{"compound": "BaS2", "space_group": "Immm", "system": "+3.6% biaxial strain in the (010) plane, other dimensions held", "method": "HSE06", "theoretical band gap [eV]": 2.13, "experiment": "BaS2 (C2/c): band gap 2.72 eV (nanostructure, diffuse reflectance)"}
{"compound": "Sr₂ScWS₃O₃", "space_group": "No. 8", "method": "r2SCAN", "remark": "doubtful: a missing or small moment may come from starting with too little spin, or none", "theoretical band gap [eV]": 0.00}
{"compound": "BiInSe₃", "space_group": "No. 11", "method": "HSE06", "theoretical band gap [eV]": 1.28, "experiment": "BiInSe3 (alloy, R-3m): band gap 0.85 eV (film, optical)"}
{"compound": "Zn₆S₄SeTe", "space_group": "No. 156", "method": "HSE06", "theoretical band gap [eV]": 1.18}
{"compound": "In₃AsS₃", "space_group": "No. 8", "method": "HSE06", "theoretical band gap [eV]": 1.16}
{"compound": "Y₄CNO₂", "space_group": "No. 139", "method": "r2SCAN", "theoretical band gap [eV]": 0.00}
{"compound": "HfGe2", "space_group": "Cmcm", "system": "-2% uniaxial strain along [001]", "method": "HSE06", "theoretical band gap [eV]": 0.00, "experiment": "unstrained HfGe2 (Cmcm): band gap 0 eV (a metal, no gap)"}
{"compound": "In3GaP2As2", "space_group": "Amm2", "system": "+1.12% shear strain between [100] and [010]", "method": "TPSS", "theoretical band gap [eV]": 0.16}
{"compound": "InGa₂N₂As", "space_group": "No. 44", "method": "SCAN", "theoretical band gap [eV]": 0.00}
{"compound": "MgSnO₃", "space_group": "No. 11", "method": "GW (G0W0 from HSE06)", "theoretical band gap [eV]": 5.04, "experiment": "MgSnO3 (phase not stated): optical gap 3.38 eV (film, direct allowed, spray-deposited from 1:1 Mg:Sn solution, annealed at 500 C, Tauc plot)"}
{"compound": "CdSc₃N", "space_group": "No. 221", "method": "LDA", "theoretical band gap [eV]": 0.00}
{"compound": "Al₆PAs₅", "space_group": "No. 21", "system": "-0.75% biaxial strain in the (001) plane", "method": "DD-r2SCANH", "theoretical band gap [eV]": 2.16}
{"compound": "NbS₂F₂", "space_group": "No. 2", "system": "at 4 GPa", "method": "DD-RSH-CAM", "theoretical band gap [eV]": 3.32}
{"compound": "In₂BP₃", "space_group": "No. 119", "system": "-1.5% biaxial strain in the (001) plane", "method": "r2SCAN", "theoretical band gap [eV]": 0.55}
{"compound": "Ru₂GeAl", "space_group": "No. 123", "system": "on the lattice of Ru2GeSn", "method": "LDA", "theoretical band gap [eV]": 0.00}
{"compound": "Ag₂In", "space_group": "No. 63", "method": "PBEsol", "theoretical band gap [eV]": 0.00}
{"compound": "BaMg₂O₃", "space_group": "No. 71", "method": "r2SCAN", "theoretical band gap [eV]": 3.75}
{"compound": "CaPd₂AsP₃", "space_group": "No. 44", "method": "HSE06", "theoretical band gap [eV]": 0.00}
{"compound": "CoAsO₄", "space_group": "No. 12", "system": "-2.4% biaxial strain in the (100) plane", "method": "HISS", "theoretical band gap [eV]": 5.62}
{"compound": "Al₃N₂P", "space_group": "No. 44", "system": "-0.8% biaxial strain in the (001) plane", "method": "TASK", "theoretical band gap [eV]": 0.32}
{"compound": "KBaV₂O₆", "space_group": "No. 225", "system": "on the lattice of KBaTa2O6", "method": "LDA", "theoretical band gap [eV]": 0.00}
{"compound": "Ag₃AuCu₂Sn₂", "space_group": "No. 38", "method": "LDA", "theoretical band gap [eV]": 0.00}
{"compound": "ZrGa2In", "space_group": "P4/mmm", "method": "MS-B86bl", "theoretical band gap [eV]": 0.00}
{"compound": "RhPt₃", "space_group": "No. 139", "method": "vdW-DF2", "theoretical band gap [eV]": 0.00}